r2SCAN gives a tellurium-for-bromine substitution in a sheet of NbS2Br2 (1 in 12) (remark: doubtful) an ionization potential (IP) of 5.8 eV.

HISS+SOC predicts that a (100)-oriented surface of CuInTe2 [Pmn21] (8.8 Å film) has an ionization potential (IP) of 5.3 eV.

HSE06 gives a (100)-oriented surface of YScInN3 [P4/nmm] (9.9 Å film) an ionization potential (IP) of 4.1 eV.

MS1 predicts that a 2D sheet of PtSSe [R-3m] (2 layers) has an ionization potential (IP) of 6.3 eV.

rev-vdW-DF2 predicts that a (001)-oriented surface of InHBr [C2/m] (4.5 Å film) has an ionization potential (IP) of 5.6 eV.

Experimentally, MnTe (P63mc) has an ionisation energy of 5 eV (film, UPS work function plus XPS valence-band maximum). PBEsol gives a (11-20)-oriented surface of wurtzite MnTe (4.4 Å film) (remark: not the ground state) an ionization potential (IP) of 4.8 eV.

PBEsol predicts that a neutral missing selenium atom (site 1 of 3) in a sheet of Hf2Pt3S7Se3 (30-atom cell) (remark: doubtful) has an ionization potential (IP) of 5.3 eV.

HISS+SOC gives a (010)-oriented surface of Cs2SnHg2Te4 [C2/m] (9.4 Å film) an ionization potential (IP) of 4.2 eV.

TM gives a (11-20)-oriented surface of Lu2O2Se [P-3m1] (5.6 Å film) an ionization potential (IP) of 4.3 eV.

PBEsol predicts that a (100)-oriented surface of Cs2PdTe2 [Immm] (8.1 Å film) has an ionization potential (IP) of 2.7 eV.

r2SCAN predicts that a (101)-oriented surface of scheelite-type HfGeO4 (4.4 Å film) has an ionization potential (IP) of 7.3 eV.

PBEsol gives a (010)-oriented surface of In2AlSb3 [Imm2] (20.3 Å film) an ionization potential (IP) of 4.6 eV.

r2SCAN gives a (010)-oriented surface of CaSn2Se3 [C2/m] (12.7 Å film) an ionization potential (IP) of 5.0 eV.

r2SCAN+D3(BJ)-ATM+SOC gives a (10-10)-oriented surface of LiSbF6 [R-3] (4.5 Å film) an ionization potential (IP) of 7.7 eV.

HSE06+D3 predicts that a 2D sheet of In2Sb4Te9 [Cm] (1 layer) (remark: doubtful) has an ionization potential (IP) of 5.4 eV.

r2SCAN gives the (100) surface of Ba2InO3Br [P4/nmm] (8.5 Å film) an ionization potential (IP) of 5.1 eV.

HISS gives a (010)-oriented surface of SnGeTe2 [Cm] (10.7 Å film) an ionization potential (IP) of 4.9 eV.

HSE06 predicts that a (010)-oriented surface of K2PbSeTe [P21/m] (13.5 Å film) has an ionization potential (IP) of 4.3 eV.

r2SCAN gives the (100) surface of KNaNbOF5 [P4/nmm] (6.0 Å film) an ionization potential (IP) of 8.4 eV.

MS-PBEl gives a 2D sheet of MnRhCl6 [C2] (2 layers) an ionization potential (IP) of 6.5 eV.

r2SCAN gives a (11-20)-oriented surface of CaAlSiH [P3m1] (10.3 Å film) an ionization potential (IP) of 4.4 eV.

LDA predicts that a (010)-oriented surface of Rb2AgTaS4 [Fddd] (16.9 Å film) has an ionization potential (IP) of 4.8 eV.

LDA gives O substituting for Cl (next to 1 Mg and 2 Mn) in a sheet of Mg2MnCl6 (1 in 18) an ionization potential (IP) of 6.3 eV.

r2SCAN+D3(BJ) predicts that a (001)-oriented surface of tetragonal YNbO4 [I41/a] (10.9 Å film) has an ionization potential (IP) of 7.6 eV.